Q: What does PET-OMAD-S+D3(BJ) (machine-learned potential) give for In4Se3S (space group P-6m2, #187)?
A: The volume is 26.6 Å³ per atom.

Q: What does rev-vdW-DF2 give for GeSnO2 (space group P4mm, #99)?
A: The volume is 16.0 Å³ per atom.

Q: What does CHGNet 0.3.0 (machine-learned potential) give for gadolinium monoxide (space group R3m, #160)?
A: The volume is 19.4 Å³ per atom.

Q: What does SevenNet-l3i5 (machine-learned potential) give for Pb2CGe (space group R3m, #160)?
A: The volume is 22.7 Å³ per atom.

Task: estimate the DFT-LDA result for K2PbGeO4 (space group C2, #5).
Answer: volume 16.2 Å³ per atom

Q: What does PET-OMat-S (machine-learned potential) give for CuAu-ordered Ga2PAs?
A: The volume is 22.3 Å³ per atom.

Task: estimate the PET-OMAD-S (machine-learned potential) result for Cd4Se3Te (space group P3m1, #156) (biaxial ε_∥ = -1.2%, (0001) plane).
Answer: volume 29.2 Å³ per atom

Task: estimate the PET-OMat-S (machine-learned potential) result for D023 hafnium trialuminide (space group I4/mmm, #139) (-1% uniaxial deformation along [001]).
Answer: volume 17.1 Å³ per atom

As measured, SrGaSnH (P3m1) has a volume of 22.59 Å³/atom (diffraction).
Task: estimate the DFT-LDA result for SrGaSnH (space group P3m1).
Answer: volume 20.5 Å³ per atom

Task: estimate the DFT-LDA result for LaScAl2O6 (space group Imm2, #44).
Answer: volume 10.0 Å³ per atom

When unstrained InP (F-43m) is measured, the volume is 25.41 Å³/atom (diffraction).
Q: What does r2SCAN+D4 give for wurtzite InP (space group P63mc) (+2% uniaxial strain along [0001])?
A: The volume is 25.8 Å³ per atom.

Task: estimate the PBE+U result for Ba3Fe2O6 (space group I4/mmm, #139).
Answer: volume 16.0 Å³ per atom

Q: What does r²SCAN give for CdZn2Se3 (space group P3m1, #156) (+1% uniaxial deformation along [11-20])?
A: The volume is 24.8 Å³ per atom.

Q: What does PET-OMat-S (machine-learned potential) give for HfNi12Ga3 (space group P4/mmm) (-1% biaxial strain in the (001) plane)?
A: The volume is 11.7 Å³ per atom.

As measured, unstrained ZnS (16-layer polytype, P63mc) has a volume of 19.78 Å³/atom (diffraction).
Task: estimate the GGA-PBEsol result for zinc sulphide (space group P6_3mc, #186) (biaxial ε_∥ = -0.8%, (11-20) plane).
Answer: volume 19.1 Å³ per atom

Task: estimate the rev-vdW-DF2 result for Hf4CN3 (space group Pm-3m, #221).
Answer: volume 11.7 Å³ per atom

Q: What does GGA-PBEsol give for InAlSb2 (space group Cm, #8) (biaxial ε_∥ = +0.75%, (010) plane)?
A: The volume is 32.1 Å³ per atom.

Task: estimate the r²SCAN result for Sr4Ti3O10 (space group I4/mmm, #139).
Answer: volume 12.6 Å³ per atom

Q: What does DFT-LDA give for NiO8ICl (space group R3, #146)?
A: The volume is 12.9 Å³ per atom.

As measured, unstrained SiC (51-layer polytype, R3m) has a volume of 10.34 Å³/atom (diffraction).
Task: estimate the GGA-PBE result for 51R-silicon carbide (space group R3m, #160) (biaxial ε_∥ = +0.8%, (0001) plane).
Answer: volume 10.6 Å³ per atom

Task: estimate the GGA-PBE result for RbKAu6S4 (space group Cm, #8) (-0.75% uniaxial deformation along [001]).
Answer: volume 29.0 Å³ per atom

Q: What does vdW-DF-cx give for ScGe2SbTe5 (space group P3m1, #156)?
A: The volume is 29.3 Å³ per atom.

In the lab, unstrained CsGeI3 (R3m) shows a volume of 42.79 Å³/atom (293 K, diffraction).
Task: estimate the MACE-MPA-0 (machine-learned potential) result for CsGeI3 (space group R3m) (-0.5% biaxial strain in the (11-20) plane).
Answer: volume 45.8 Å³ per atom

Q: What does GGA-PBE give for Au2CoSn (space group P-6m2, #187) (remark: not the ground state)?
A: The volume is 20.4 Å³ per atom.

Task: estimate the PBE+U result for Sr5VCr4O14 (space group P-3m1, #164).
Answer: volume 13.6 Å³ per atom

Q: What does GGA-PBE give for LiPtF6 (space group R-3, #148) (biaxial ε_∥ = -0.75%, (0001) plane)?
A: The volume is 12.7 Å³ per atom.

Q: What does MACE-MPA-0 (machine-learned potential) give for Ca2TaTiO6 (space group Fm-3m, #225)?
A: The volume is 12.4 Å³ per atom.

Experiment gives unstrained BiTe (Fm-3m) a volume of 33.85 Å³/atom (diffraction).
Q: What does PET-OMAD-S (machine-learned potential) give for BiTe (space group Fm-3m) (+0.5% biaxial strain in the (110) plane)?
A: The volume is 32.6 Å³ per atom.

Experiment gives SrTiO3 (Pm-3m) at ambient pressure a volume of 11.85 Å³/atom (diffraction).
Q: What does WC give for tausonite (STO) (pressurized to 6 GPa)?
A: The volume is 11.5 Å³ per atom.

Q: What does GGA-PBE give for ZnCdTe2 (space group R3m)?
A: The volume is 32.5 Å³ per atom.

Q: What does CHGNet 0.3.0 (machine-learned potential) give for YFeCu (space group Imma, #74) (biaxial ε_∥ = -1%, (001) plane)?
A: The volume is 16.3 Å³ per atom.

Q: What does GGA-PBEsol give for indium(I) sulfide (space group Pn-3m, #224)?
A: The volume is 41.5 Å³ per atom.